DFT results

rhombohedral CoNi [R$\bar{3}$m, rhombohedral] / PBEsol / volume per atom 10.3 Å³ per atom
tetragonal RuNiCu [I4mm, tetragonal] / PBE / volume per atom 12.4 Å³ per atom
Sc5Ga3O12 [R3] / MACE-MPA-0 (machine-learned potential) / volume per atom 11.2 Å³ per atom
orthorhombic Sc$_2$AlN$_3$ [Cmc2$_1$, orthorhombic] / PET-OMat-S (machine-learned potential) / volume per atom 12.5 Å³ per atom
Hf2CN [P4/mmm] / PET-OMAD-S (machine-learned potential) / volume per atom 11.8 Å³ per atom
trigonal CaMg$_2$Sb$_2$ [P$\bar{3}$m1, trigonal] / PET-MAD-S 1.6 (machine-learned potential) / volume per atom 28.4 Å³ per atom [measured: volume 28.51 Å³/atom (diffraction)]
trigonal In$_2$AlP$_2$As [P3m1, trigonal] / PBE / volume per atom 25.4 Å³ per atom
ZrMoN2 [P-6m2] / PBEsol / volume per atom 10.9 Å³ per atom